First-principles data

Calculations on YZn4Ag (F-43m) with LDA yield an energy of formation of -0.27 eV per atom.
Calculations on MgZn2In2O6 (R3m) with BEEF-vdW (remark: doubtful: it includes the strain energy of another functional's geometry) yield an energy of formation of -1.70 eV per atom.
Calculations on AgPS3 (Immm) with r2SCAN+SOC yield a mean electron mass of 0.56 electron masses.
Calculations on TiWTaC3 (P3m1) with r²SCAN yield a volume of 10.5 Å³ per atom.
With SevenNet-l3i5 (machine-learned potential), we obtain for CdSn4S5 (I4) a shear modulus (Hill average) of 13.71 GPa, a Young's modulus (Hill average) of 36.57 GPa, an elastic constant C11 of 85.31 GPa, an elastic constant C12 of 24.42 GPa, an elastic constant C13 of 12.06 GPa and an elastic constant C33 of 66.56 GPa.
Calculations on BaAg2TiF8 (P2/m) (biaxial ε∥ = -1.5%, (100) plane) with r²SCAN (remark: doubtful: two programs disagree under PBEsol) yield a shortest distance from Ba to its first shell of neighbours of 2.620 Å and a longest distance from Ba to its first shell of neighbours of 2.706 Å.
With r2SCAN+D3(BJ), we obtain for Mg2Ga2O5 (R3m) a volume of 10.8 Å³ per atom.
With LDA, we obtain for LaNiSb (P63/mmc) a density of states within about 0.2 eV of the Fermi level of 0.506 states/eV per atom.
Calculations on BaFe2SbAs (I4mm) with PBEsol yield an elastic constant C33 of 73.99 GPa, an elastic constant C44 of 47.68 GPa, a Poisson's ratio (Hill average) of 0.291, a longitudinal speed of sound in a polycrystal of 4.116 km/s, a transverse speed of sound in a polycrystal of 2.235 km/s and an elastic Debye temperature of 271.0 K.
Calculations on Ag2MnSnSe4 (I-42m) (at the lattice parameters of Ag2CdSnSe4) with HISS yield a largest spin moment on one atom of 4.639 μB.
With MACE-MPA-0 (machine-learned potential), we obtain for TiTaWPt (P4mm) an energy of formation of -0.45 eV per atom.
With rVV10, we obtain for VPtS2Se2 (P3m1) a bulk modulus of 45 GPa.
Calculations on SnPb2SiO8 (Cmmm) with PET-OMAD-S (machine-learned potential) yield a volume of 12.0 Å³ per atom.
Calculations on Zr2RuHg (P4/mmm) with PBEsol yield a bulk modulus of 145 GPa.
Calculations on NaCl-type barium telluride (+1.5% biaxial strain parallel to (001), zero out-of-plane strain) with LDA yield a computed band gap of 1.81 eV.
With PBEsol, we obtain for Ni2CuAl3 (Cmmm) a lowest optical phonon at the zone centre (negative if imaginary) of 79.29 cm⁻¹.
With LDA, we obtain for ordered SnS0.5Te1.5 (P-3m1) (at the lattice parameters of Mo2STe3) a computed band gap of 0.00 eV.
With MS0, we obtain for WNi3In2 (P4/mmm) a density of states within about 0.2 eV of the Fermi level of 0.660 states/eV per atom.
As measured, TiFe2Ga (Fm-3m) has a volume of 12.54 Å³/atom (diffraction). Calculations on TiFe2Ga (Fm-3m) with PBEsol yield a volume of 11.9 Å³ per atom.
With SCAN, we obtain for FeCuAl (P4/nmm) a density of states within about 0.2 eV of the Fermi level of 0.367 states/eV per atom, a spin polarisation near the Fermi level of -15.25 % and a largest spin moment on one atom of 2.383 μB.
Calculations on Ti2InSi (P4/mmm) with WC yield an energy of formation of -0.41 eV per atom.
Calculations on Mn2OsSi (Pmmm) with RPA@PBEsol (remark: doubtful: it includes the strain energy of another functional's geometry) yield an energy of formation of -0.24 eV per atom.
Calculations on Mn2FeCoHfZrSi4 (P2) with AM05 yield a density of states within about 0.4 eV of the Fermi level of 0.743 states/eV per atom, a spin polarisation near the Fermi level of -31.93 % and a largest spin moment on one atom of 2.116 μB.
With r²SCAN, we obtain for SrLaF5 (C2/c) (remark: doubtful) a hole mass (harmonic mean over directions) of 2.508 m_e.